DFT results

V2La2GdC6 [I4/mmm] by PBE+U -> magnetic moment per atom 0.62 Bohr magnetons per atom
Ga2MoSc [Pmm2] by SCAN -> cell volume per atom 16.9 Å³ per atom
MgFeO2 [C2/m] by MACE-MPA-0 (machine-learned potential) (remark: not the ground state) -> cell volume per atom 10.4 Å³ per atom
Ti2ZrBa3O9 [P4/mmm], +1.5% shear strain between [100] and [001] by r2SCAN (remark: doubtful) -> reciprocal of the direction-averaged inverse hole effective mass 1.331 m₀
Al4RuOs [C2/m], +1.2% shear strain between [010] and [100] by PBEsol (remark: without LO-TO splitting) -> highest optical phonon frequency at Γ 460 cm^-1
InGa3PAs3 [Pm], -0.75% uniaxial strain along [010] by AM05 -> elastic strain energy 0.425 meV/atom, uniaxial stress (tension positive) -0.771 GPa
In2GaPSb2 [P3m1] by r2SCAN+D4 (remark: doubtful) -> elastic stiffness c44 26.19 GPa, polycrystalline Poisson's ratio ν (Hill average) 0.290, Vickers hardness HV from an empirical formula 4.005 GPa, longitudinal sound speed in the polycrystalline material 4.084 km s⁻¹, aggregate shear-wave velocity VS 2.220 km s⁻¹, ΘD (elastic) 238.6 K
ZnCd3S4 [P-43m] by PBE -> conduction-band effective mass 0.13 m₀
Ag3In [P-3m1] by PBEsol -> cell volume per atom 18.2 Å³ per atom; vs lab value: Ag3In (Pm-3m): volume = 17.79 Å³/atom (diffraction)
PbCdSe2 [P3m1] by PBE (remark: doubtful) -> conduction-band effective mass 0.37 m₀
Lu2CsCAs [P4mm] by PBE -> E_f -0.45 eV/atom
MoIrO5 [Amm2], -0.8% biaxial strain in the (001) plane by LAK -> average DOS within approximately ±0.2 eV of the Fermi level 0.237 states/eV per atom
cubic PbTiO3 [Pm-3m] by PBEsol -> cell volume per atom 12.0 Å³ per atom; vs lab value: PbTiO3 (P4mm): volume = 12.62 Å³/atom (298 K, diffraction)
CdPb5Te6 [C2/m] by GLLB-SC -> conduction-band effective mass 0.19 m₀
zinc-blende cadmium sulfide, +0.75% uniaxial strain along [111] by PET-OMat-S (machine-learned potential) -> cell volume per atom 26.2 Å³ per atom; vs lab value: unstrained CdS (F-43m): volume = 24.81 Å³/atom (diffraction)
NbBiSr2O6 [Pmm2] by SevenNet-0 (machine-learned potential) (remark: without LO-TO splitting) -> highest optical phonon frequency at Γ 747 cm^-1